Simulation summary

Al5 Co4 Rh1 (space group P4/mmm, no. 123) was studied in DFT-r2SCAN, where its elastic shear modulus equals 126 GPa, its elastic modulus equals 309 GPa, its Poisson's ratio equals 0.23, its density equals 6.69 g/cm³, its K equals 189 GPa and its universal anisotropy index A^U equals 0.28.
Within DFT-r2SCAN, Sc4Rh2ZnGa (space group R-3m) is found to have a reflectance at a wavelength of 450 nm of 39 %, a reflectance at a wavelength of 550 nm of 28 %, a reflectance at a wavelength of 633 nm of 37 % and a reflectance at a wavelength of 650 nm of 40 %.
Within DFT-r2SCAN, Bi1 In1 O8 Ta2 (space group P-1, no. 2) is found to have a B0 of 147 GPa.
As measured, CsCl (Pm-3m) has a bulk modulus of 18.2 GPa (295 K, average of room-temperature measurements in Landolt-Börnstein). Within r²SCAN+rVV10, B2 cesium chloride is found to have a band gap pressure coefficient of -50.5 meV/GPa, a calculated dE_g/d ln V of 1.07 eV, a calculated direct band gap deformation potential ∂Eg,dir/∂ln V of 1.07 eV and a K of 21.2 GPa.
Mn3 O16 Sb2 Ti3 (space group P1, no. 1) was studied in DFT-HSE06, where its maximum absolute site-projected moment within Mn spheres equals 3.34 μB.
Au1 O1 Sb1 Sc4 (space group Cmcm, no. 63) was studied in DFT-r2SCAN, where its interband imaginary permittivity ε″ at 3 eV equals 9.3 and its interband imaginary permittivity ε″ at 5 eV equals 6.2.
Within DFT-r2SCAN, Hf1 Li2 N2 (space group P-3m1, no. 164) is found to have a conduction-band effective mass of 0.74 mₑ.
C20H22AuF6N2O6Sb (space group P-1, no. 2) was studied in r²SCAN+rVV10, where its electron occupation of the 2p subshell per nitrogen atom equals 3.7, its nitrogen 2p band centre (filled states only, valence band top at zero) equals -5.33 eV, its electron occupation of the 1s subshell per hydrogen atom equals 0.7, its hydrogen 1s band centre (filled states only, valence band top at zero) equals -5.30 eV, its electron occupation of the 5d subshell per gold atom equals 9.4 and its gold 5d band centre (filled states only, valence band top at zero) equals -2.73 eV.